DFT results

[DFT-LDA] Mn2AlC2 in Cmmm (remark: doubtful: it includes the strain energy of another functional's geometry): formation enthalpy = 0.34 eV/atom
[HSE06@PBE] Ga3AlO6 in Cm, -0.75% biaxial strain in the (010) plane: theoretical direct gap E_g,dir = 4.707 eV; vs observed: Al0.5Ga1.5O3 (alloy, monoclinic beta, C2/m): band gap 5.15 eV (film, XPS energy loss onset)
[GGA-PBE] A15 Mo3Os, +2.4% biaxial strain in the (001) plane, other dimensions held: density of states within about 0.2 eV of the Fermi energy = 1.083 states/eV per atom
[GLLB-SC] Li2W2O7 (lithium ditungstate) in P-1, +2% biaxial strain in the (001) plane, other dimensions held (remark: doubtful): reciprocal of the direction-averaged inverse hole effective mass = 5.643 m_e
[PET-OMAD-S (machine-learned potential)] BaReO3 in P63mc, -1% biaxial strain in the (0001) plane: cell volume per atom = 14.8 Å3/atom
[SevenNet-0 (machine-learned potential)] Cd3Hg3S4Se2 in Cm, +0.8% uniaxial strain along [100]: strain energy = 0.214 meV atom⁻¹, σ (uniaxial, tension positive) = 0.310 GPa
[GGA-PBEsol] Sr2TiNbO6 in P4/mmm, +0.75% shear strain between [110] and [001]: density of states within about 0.2 eV of the Fermi energy = 0.208 states/eV per atom, strain energy = 0.189 meV atom⁻¹, shear stress σ_s = 0.651 GPa
[GGA-PBE] MgSiN2 in P3m1, +1.5% biaxial strain in the (0001) plane, other dimensions held: minimum optical phonon frequency ω_min at the Γ point (imaginary modes negative) = 212.7 cm⁻¹, average ε_∞ = 4.861, directionally averaged long-wavelength refractive index = 2.205
[r²SCAN] InSn in Cmme: cell volume per atom = 27.0 Å3/atom
[GGA-PBEsol] ScCu2InO4 in C2/m: incompressibility = 139 GPa
[MACE-MPA-0 (machine-learned potential)] Pb2TiNbO6 in P4/mmm, -3% uniaxial strain along [110]: cell volume per atom = 13.2 Å3/atom
[GGA-PBE] RuAl2 in I4/mmm, at 20 GPa (remark: without LO-TO splitting): highest Γ-point phonon frequency = 494 cm⁻¹